- K4(HNO3)3(NO3)4 (P1): HSE06 hybrid DFT theoretical minimum vertical gap between the valence and conduction bands 4.45 eV
- AlTi6O3 (P63/mmc): r2SCAN meta-GGA magnetic moment 0.00 Bohr magnetons per atom
- FeSiP6 (C2/m), (001) surface, no spin: r2SCAN meta-GGA γ_surf 1.08 J/m²
- Sc2HfAl2C4 (R-3m): r2SCAN meta-GGA V/N 12.1 Å3/atom
- Hf3InGaB3 (P321): r2SCAN meta-GGA compression modulus 148 GPa
- K3VSe4 (P212121), Ag_i: r2SCAN+rVV10 Ag binding energy (one added atom) 0.00 eV, volume change on inserting one Ag atom 9.0 Å3, Δμ_tot of the cell upon incorporation of a single Ag atom 1 Bohr magnetons
- Cu2ZrSe3 (C2/m): r2SCAN meta-GGA magnetic moment 0.00 Bohr magnetons per atom
- Be2GeSiAs4 (Pc): DD-r2SCANH with spin-orbit coupling theoretical E_g 1.34 eV
- Fe11Si5 (Pm-3m): r2SCAN meta-GGA V/N 10.6 Å3/atom
- Cu3HfTa3O12 (R-3), (5-3-22) face: r2SCAN meta-GGA γ_surf 1.31 J/m²
- Sc4Mg11Si (P21/m): r2SCAN meta-GGA compression modulus 45 GPa
- K2SbAsF10 (P1): r2SCAN+rVV10 compression modulus 22 GPa
- NaSrTiTaN4 (P4/nmm): r2SCAN meta-GGA shear elastic modulus 50 GPa, modulus of elasticity in tension 132 GPa
- Mg3Ga3N5 (P2/m), (001) surface: r2SCAN meta-GGA VBM depth below vacuum 3.70 eV
- manganese disilicide (P4/mmm), (001) face: r2SCAN meta-GGA γ_surf 2.05 J/m²
- FeCo5Ga4 (P4/mmm): r2SCAN meta-GGA shear elastic modulus 96 GPa, modulus of elasticity in tension 247 GPa
- AgGaSi3H2Cl3 (C2/m): r2SCAN meta-GGA magnetic moment 0.00 Bohr magnetons per atom
- RbNi9CuZn8Te2 (I-4m2): r2SCAN meta-GGA (remark: the magnetic order is undecided) highest magnetic moment on any atom 0.40 Bohr magnetons, volume magnetization μ_0M 0.04 T, magnitude of the spin polarisation P at the Fermi energy 15 %, min(E_non-FM) − E_FM 0.0 meV per magnetic atom
- CaLa2Mg3Ag3As6 (P31m): r2SCAN meta-GGA theoretical E_g 0.00 eV
- TaWSe4 (P2/m), (111) face: r2SCAN+D4 (remark: perhaps lowered by a distortion) γ_surf 0.21 J/m²
- Rb7Ce3GdMnS12 (C2): r2SCAN+rVV10 compression modulus 41 GPa
- ZrSn3O8 (P-421m), (111) face: r2SCAN meta-GGA (remark: may be polar) γ_surf 1.53 J/m²
- Li2MgSnSe4 (P21): HSE06 hybrid DFT theoretical E_g 2.74 eV; vs measured: Li2MgSnSe4 (orthorhombic diamond-like, Pmn21): band gap = 2.62 eV (powder, 300 K, UV-vis-NIR diffuse reflectance)
- LiCu3SiTe2Se2 (Pnma), H_i: the study of a defect (r2SCAN, against HSE06's band edges) E_form (mid-gap Fermi level, growth conditions favoring the defect) 1.18 eV